At the r²SCAN+SOC level, Ga2NbZr3N2 in P3m1, #156 shows a volume of 16 Å3/atom.
According to MACE-MPA-0 (machine-learned potential), ZnMg2O3 in Immm, #71 has a volume of 10 Å3/atom.
At the DFT (PBEsol) level, ordered Sc0.6Al0.4N in R-3m, #166 (+1% biaxial strain parallel to (0001)) shows a volume of 10 Å3/atom.
In the lab, Mg2SiO4 (Pnma) at ambient pressure shows a volume of 10.37 Å³/atom (298 K, diffraction). At the DFT-LDA level, Mg2SiO4 in I-42d, #122 (under 3 GPa) shows a volume of 10 Å3/atom.
According to r²SCAN+rVV10, NbAl2 in Pmmn has a volume of 17 Å3/atom.
At the N12 level, Rb2NaAsF6 in Fm-3m shows a volume of 16 Å3/atom.
At the HSE06+D3(BJ) level, WReS3Se in P3m1 shows a volume of 17 Å3/atom.
According to PET-OMAD-S (machine-learned potential), Rh2SrSiAs in I4mm, #107 has a volume of 18 Å3/atom.